AuB2 (P6/mmm): theory against experiment

Lattice constant a
- calculated, DFT (r2SCAN): 2.995 Å
- experiment: 3.14 Å (diffraction)

Lattice constant c
- calculated, DFT (r2SCAN): 4.253 Å
- experiment: 3.52 Å (diffraction)

Volume
- calculated, WC: 10.76 Å³/atom
- calculated, DFT (PBEsol): 10.6 Å³/atom
- calculated, AM05: 10.68 Å³/atom
- calculated, PET-OMat-S (machine-learned potential): 10.86 Å³/atom
- calculated, DFT (r2SCAN): 11.02 Å³/atom
- calculated, TM: 10.56 Å³/atom
- experiment: 10.02 Å³/atom (diffraction)